Computed values

WC gives Pb2GaVO6 in P4/mmm, #123 (remark: doubtful) a DOS near EF (about ±0.2 eV) of 0.049 states/eV per atom.
PW91 gives CuTlO2 in P63/mmc, #194 a mean atomic volume of 16.3 A^3/atom.
DFT (LDA) gives PtNiGeSi in P21, #4 a theoretical energy gap of 0.00 eV.
DFT-PBE predicts that a sheet of MgCdCl4 (on the lattice of MgZnCl4) has an E_vac − E_VBM of 7.81 eV.
PET-OMat-S (machine-learned potential) gives ordered Ta0.5Nb0.5C in P-6m2, #187 (remark: without LO-TO splitting) a highest optical phonon frequency at Γ of 651 1/cm.
DFT-PBEsol gives Ti3SiSe8 in C2/m, #12 (-1.6% biaxial strain in the (100) plane) a longest center-to-vertex distance in the Ti coordination polyhedron of 2.554 angstrom and a (100) out-of-plane strain of 1.561 %.
optB88-vdW predicts that ordered Ba0.5Sr0.5ZrO3 in P4/mmm, #123 (+5.4% shear strain between [100] and [001]) has a hole conductivity effective mass (directional harmonic mean) of 1.311 mₑ.
DFT-PBE predicts that FeCo2CSn in P4/mmm has a mean atomic volume of 11.5 A^3/atom.
rSCAN predicts that LaAlO3 in P3m1, #156 has a theoretical direct band gap of 3.295 eV. As measured, LaAlO3 (R-3c) has a band gap of 5.6 eV (single crystal, optical measurement).
WC predicts that SrCaRu2O6 in Imm2 (+1% uniaxial strain along [100]) has a DOS near EF (about ±0.2 eV) of 0.521 states/eV per atom, a spin polarization around the Fermi energy of -27.95 % and a largest single-site spin moment (m_max) of 1.216 Bohr magnetons.
DFT-PBE gives ordered In0.5Ga0.5P0.5Sb0.5 in P2221, #17 (on the lattice of InGaAsSb) (remark: without LO-TO splitting) a highest optical phonon frequency at Γ of 265 1/cm.
GW (G0W0@PBE) gives ZrS2 in P-3m1, #164 a theoretical direct band gap of 2.438 eV.